Calculated properties

Calculations on HgZn3S2Se2 (R3m) (-1% biaxial strain in the (0001) plane) with HSE06 yield a calculated band gap Eg of 1.11 eV.
Calculations on Hf3Co (Cmcm) with HSE06 yield a calculated band gap Eg of 0.00 eV.
Calculations on Bi₄SiS₄ (Cc) with MVS yield a calculated band gap Eg of 0.00 eV.
With HSE06, we obtain for TiCo6Al5 (Cmmm) a calculated band gap Eg of 0.00 eV.
Calculations on intermetallic Ti₂Ir (I4/mcm) with LDA (VWN) yield a calculated band gap Eg of 0.00 eV.
Calculations on intermetallic Mg₄Sc₅Ni (P4/mmm) (uniaxially strained by +1% along [001]) with HSE06 yield a calculated band gap Eg of 0.00 eV.
With PBEsol, we obtain for intermetallic MnW₅ (Cmmm) (magnetic moments reversed on every other (001) plane) a calculated band gap Eg of 0.00 eV.
With GFN1-xTB (tight binding), we obtain for TaW3Se8 (P-6m2) (+2% uniaxial strain along [11-20]) a calculated band gap Eg of 0.00 eV.
With HSE06+D3, we obtain for the hafnium platinum oxide HfPtO₄ (C2/m) a calculated band gap Eg of 3.18 eV.
With r2SCAN+D4, we obtain for Cd4HgSe2Te3 (R3m) (at 4 GPa) a calculated band gap Eg of 0.45 eV.
Calculations on VHf2SSe5 (Cm) with HSE06+D3(BJ) yield a calculated band gap Eg of 0.00 eV.
Calculations on NiWO4 (P2/c) (+1.5% uniaxial strain along [010]) with HSE06 yield a calculated band gap Eg of 3.59 eV. In experiments on NiWO4 (P2/c), the optical gap is 3.0 eV (from a Tauc plot that assumes an indirect gap, at room temperature, by optical absorption, on a platelet of compacted powder).
With M05-2X, we obtain for the copper niobium telluride Cu₃NbTe₄ (I-42m) (remark: doubtful) a calculated band gap Eg of 2.90 eV.
With TASK, we obtain for NiAs-type BaO (P63/mmc) a calculated band gap Eg of 3.85 eV. Measurements on BaO (Fm-3m) find a band gap of 3.95 eV.
Calculations on Sc3Co2Ga (P4/mmm) (spins alternating (100) planes) with BEEF-vdW yield a calculated band gap Eg of 0.00 eV.
With PBEsol+DMFT, we obtain for the indium ruthenium oxide InRuO₃ (Pnma) (with the lattice vectors of YRuO₃) a calculated band gap Eg of 0.00 eV.
Calculations on W2S2SeTe (P3m1) (-3% biaxial strain in the (0001) plane, other dimensions held) with PBE0@PBE yield a calculated band gap Eg of 1.83 eV.
With HSE06, we obtain for Ge₄RuP₄ (P1) (uniaxially strained by -1.5% along [100]) (remark: doubtful: the k-points may have missed a band edge, or a crossing of bands) a calculated band gap Eg of 1.90 eV.
Calculations on Ti2CN (C2/m) (-1.5% uniaxial strain along [100]) with PBEsol yield a calculated band gap Eg of 0.00 eV.
With rSCAN, we obtain for the iridium cobalt silicide IrCoSi₄ (R-3m) a calculated band gap Eg of 0.00 eV.
Calculations on intermetallic Nb₃Ni₂ (P6₃/mmc) (+2.25% [11-20]/[0001] shear strain) with vdW-DF2 yield a calculated band gap Eg of 0.00 eV.
With GW (G0W0@PBE), we obtain for WMoSSe₃ (P2₁/m) (at 1.5 gigapascals) a calculated band gap Eg of 1.13 eV.
With PBEsol+U, we obtain for the lead manganese zinc fluoride PbMnZnF₆ (P312) a calculated band gap Eg of 3.11 eV.
Calculations on Sc₄Ag₄Te₇Se (R3m) with HSE06 yield a calculated band gap Eg of 1.12 eV.